With PBEsol, we obtain for zinc at the gallium position (Zn_Ga) in Sc2GaAlO6 in R3, No. 146 (1 in 4) a substitution energy of 3.02 eV.
With LDA, we obtain for a neutral W vacancy in WMoSeTe3 in P3m1 (24-atom cell, from the pure elements) (remark: doubtful: it includes the strain energy of another functional's geometry) a formation energy of 3.29 eV.
With vdW-DF2, we obtain for Si substituting for P (site 5 of 6) in In2GaP3 in P3m1 (4.17% Si) a calculated widest gap near the Fermi level of 0.537 eV and a calculated gap between filled and empty levels of 0.000 eV.
With PW91, we obtain for a (100)-oriented AgCu2Sn surface in Pmmn, No. 59 (8.8 Å film) (remark: doubtful) a density of states within about 0.2 eV of the Fermi level of 0.253 states/eV per atom.
With MACE-MPA-0 (machine-learned potential), we obtain for B3P2Sb in I-4m2, No. 119 a volume of 13.8 Å³/atom.
With PBE, we obtain for a (001)-oriented CoAl6 surface in C2/m, No. 12 (12.7 Å film) a density of states within about 0.2 eV of the Fermi level of 0.444 states/eV per atom.
With LDA, we obtain for the neutral hydrogen interstitial (H_i) in SnSTe in P3m1, No. 156 (24-atom cell, from the pure elements) a formation energy of 0.20 eV.
Calculations on orthorhombic GeSe with SCAN yield a calculated band gap of 0.74 eV. In the lab, GeSe (Pnma) shows a band gap of 1.2 eV (optical).
With PBE, we obtain for vanadium at the zirconium position in HfZr3C4 in Pm-3m, No. 221 (1 in 12) a density of states within about 0.4 eV of the Fermi level of 0.196 states/eV per atom.
With PBEsol, we obtain for LiIr in P-6m2 a density of states within about 0.4 eV of the Fermi level of 0.585 states/eV per atom.
Calculations on the (11-20) surface of Cd3S2Se in P3m1 (6.4 Å film) with PBE yield a mean distance to the nearest neighbour of 2.534 Å, a distance between the film's outermost nuclei of 4.774 Å and a shortest distance between two atoms of 2.488 Å.
Calculations on bismuth at the yttrium position (Bi_Y) in LaYAl2O6 in R32, No. 155 (1 in 4) with LDA (remark: doubtful: it includes the strain energy of another functional's geometry) yield a substitution energy of 6.95 eV.
Calculations on a neutral niobium vacancy defect (Vac_Nb) in ZrNbN2 in P-6m2, No. 187 (36-atom cell, from the pure elements) with PBE yield a formation energy of 3.11 eV.
Calculations on a (010)-oriented GeSi2N4 surface in P2_1/m, No. 11 (4.4 Å film) with LDA yield a surface energy of 2.98 J/m2.
Calculations on a neutral Pt vacancy in TiPtSe4 in P-3m1 (24-atom cell) with optB88-vdW yield a density of states within about 0.4 eV of the Fermi level of 0.471 states/eV per atom.
Calculations on a 2D form of HfSSe in P3m1, No. 156 (1 layer) with HSE06@PBE yield an ionization potential of 6.15 eV.
Calculations on a (001) slab of naquite (FeSi) (20.0 Å film) with PBEsol (remark: doubtful: it includes the strain energy of another functional's geometry) yield a surface energy of 2.75 J/m2.
With PET-OMat-S (machine-learned potential), we obtain for the (11-20) surface of Sc2Al in P63/mmc (4.9 Å film) a surface energy of 1.11 J/m2.
With r2SCAN, we obtain for Sb substituting for Si in beta-MoSi2 in P6222 (1 in 18) a substitution energy of 3.11 eV.
Calculations on W4SnMo3S16 in P-6m2 with LDA yield a density of states within about 0.4 eV of the Fermi level of 0.242 states/eV per atom.
Calculations on a neutral silicon antisite on the titanium site (Si_Ti) in HfTiSi4 in Amm2, No. 38 (30-atom cell, from the pure elements) with PBE (remark: doubtful: it includes the strain energy of another functional's geometry) yield a formation energy of 4.24 eV.
With PBEsol, we obtain for Mg2CeLa in Fm-3m (remark: doubtful) a density of states within about 0.2 eV of the Fermi level of 3.761 states/eV per atom and a spin polarisation near the Fermi level of 69.78 %.
Calculations on Si8C7Ge in Pm with PBE yield a lattice constant a of 7.659 Å, a lattice constant b of 3.149 Å, a lattice constant c of 7.668 Å and a β of the conventional cell of 92.91 °.
Calculations on titanium at the indium position (Ti_In) in InGa2AlO6 in R3, No. 146 (1 in 4) with LDA yield a largest spin moment on one atom of 0.749 μB.
Calculations on Zr4CN3 in C2/m, No. 12 with PET-OMat-S (machine-learned potential) yield a formation energy of -1.63 eV/atom.
With r2SCAN, we obtain for a (111)-oriented face-centered cubic Au surface (14.1 Å film) a density of states within about 0.2 eV of the Fermi level of 0.270 states/eV per atom.
Calculations on a neutral lutetium vacancy defect (Vac_Lu) in half-Heusler LuNiSb (24-atom cell) with r2SCAN yield a mean outward shift of the defect site's first shell of neighbours of -0.018 Å and a largest shift of a host atom of 0.056 Å.
Calculations on CoNiAl2 in P2/m, No. 10 with LDA (remark: doubtful: it includes the strain energy of another functional's geometry) yield a formation energy of -0.32 eV/atom.
Calculations on a (010)-oriented MoO2-type TcO2 surface (4.8 Å film) with r2SCAN yield a work function of 5.42 eV.
With PBE, we obtain for a (110)-oriented B2 FeRh surface (6.4 Å film) (remark: doubtful) a density of states within about 0.2 eV of the Fermi level of 0.802 states/eV per atom.
With PBEsol, we obtain for Zn substituting for Cu in L10 NiCu in P4/mmm (1 in 16) a lattice constant a of 2.478 Å, a lattice constant c of 3.525 Å, a mean distance from the doped site to its 12 nearest neighbours of 2.493 Å and a change in volume per atom of 0.420 %.
With LDA, we obtain for a (10-10)-oriented Zr3CN2 surface in P-3m1, No. 164 (11.3 Å film) (remark: doubtful: it includes the strain energy of another functional's geometry) a surface energy of 3.13 J/m2.